Calculated properties

* WMo (P2_1/m): MS2 (remark: doubtful: it includes the strain energy of another functional's geometry) formation energy per atom 0.0 eV per atom
* digold trioxide (Fdd2): SevenNet-0 (machine-learned potential) formation energy per atom -0.1 eV per atom; vs observed: formation enthalpy = -13 kJ/mol, or -0.027 eV per atom (by differential scanning calorimetry)
* Ag5CuSn2 (Pmm2): PET-OMAD-S (machine-learned potential) formation energy per atom 0.0 eV per atom
* WAlN2 (P3m1): r2SCAN+D3(BJ)-ATM formation energy per atom -0.5 eV per atom
* Sc2SnO5 (Cmcm): r²SCAN (remark: doubtful: it includes the strain energy of another functional's geometry) formation energy per atom -3.1 eV per atom
* Sn2PbSeTe2 (P3m1): SevenNet-0 (machine-learned potential) formation energy per atom -0.4 eV per atom
* lanthanum titanium trioxide (I4/mcm): BLYP (remark: doubtful: it includes the strain energy of another functional's geometry) formation energy per atom -3.3 eV per atom
* NbWS3Se (P3m1): MACE-MPA-0 (machine-learned potential) (remark: doubtful: it includes the strain energy of another functional's geometry) formation energy per atom -0.8 eV per atom